Computed values

At the WC level, the (010) surface plane of CuLi2O2 (space group Immm) (thickness t = 7.4 Å) shows a work function of 3.5 eV.
At the PET-OMat-S (machine-learned potential) level, a neutral Ga vacancy in As2GaIn2Sb (space group Cm) (30-atom supercell, elemental reference states) shows a formation energy of 2.5 eV.
At the PBEsol level, the (100) surface of WPtPd (space group Imm2) (5.5 Å film) shows a surface energy of 2.5 J/m2.
At the HSE06 level, a neutral Ge vacancy (site 4 of 6) in Ge6SiSn5 (space group P3m1) (36-atom supercell) (remark: doubtful: the moment doesn't fit the electron count, so bands are partly filled on this k-mesh) shows a calculated gap between filled and empty levels of 0.000 eV, a net spin moment of the cell of 0.980 μB and a largest spin moment on one atom of 0.108 μB.
According to PBE, a (100)-cut slab of GeNi (approximately 8 Å thick, with Al on the outermost Ge sites) (remark: doubtful) has a density of states within about 0.2 eV of the Fermi level of 0.577 states/eV per atom.
At the PBEsol level, Cd2SeTe (space group P3m1) shows a shear modulus (Hill average) of 13.99 GPa, a Young's modulus (Hill average) of 38.06 GPa, an elastic constant C11 of 65.12 GPa, an elastic constant C12 of 37.89 GPa, an elastic constant C13 of 32.01 GPa and an elastic constant C33 of 75.39 GPa.
According to PBE+D3(BJ), the (10-10) surface plane of B4 OZn (thickness t = 5.6 Å) has an electron affinity of 4.5 eV. Measurements on it find an electron affinity of 4.6 eV (single crystal, (10-10) face, sputtered and annealed, extrapolated to time zero after annealing, ARUPS).
At the PBE level, a neutral Ga vacancy (next to 1 Ga, 2 S and 1 Se) in a sheet of Ga2SSe (36-atom supercell, elemental reference states) shows a formation energy of 2.8 eV.
At the PBEsol level, calcite CaCO3 (space group R-3c) shows a lattice constant a of 4.994 Å and a lattice constant c of 16.88 Å. As measured, it has a = 4.99, c = 17 Å (calcite).
At the PET-OMat-S (machine-learned potential) level, Bi substituting for Ca in SrCaTi2O6 (space group I-42m) (1 in 4) shows a substitution energy of 4.8 eV.
According to PBE, orthorhombic B4Fe has a lattice constant a of 4.521 Å, a lattice constant b of 5.282 Å and a lattice constant c of 3.006 Å. Experiment gives it a = 4.579, b = 5.298, c = 2.999 Å (orthorhombic Pnnm, single crystal X-ray diffraction, on the paper's own axes).
At the HSE06 level, the (11-20) surface of Li2Zn2PAs (space group R3m) (4.1 Å film) shows an ionization potential of 4.6 eV.
At the PBE+D3(BJ) level, the (11-20) surface plane of AlInPSb (space group P3m1) (thickness t = 8.5 Å) (remark: doubtful: it includes the strain energy of another functional's geometry) shows a surface energy of 0.4 J/m2.
According to r²SCAN+D3(BJ)-ATM, the (001) surface plane of rock-salt NSc (space group Fm-3m) (thickness t = 20.3 Å) has a calculated smallest direct gap of 0.289 eV. As measured, bulk NSc (rock-salt, Fm-3m) has a smallest direct gap of 2.1 eV.
According to PBEsol, substitutional Sc on the Ti site in FeB-type SiTi (25% Sc-doped) has a density of states within about 0.4 eV of the Fermi level of 0.504 states/eV per atom.
At the PET-OMat-S (machine-learned potential) level, Cd substituting for Al (site 2 of 3) in Be2Al3GaO8 (space group Pm) (1 in 9) shows a substitution energy of 6.9 eV.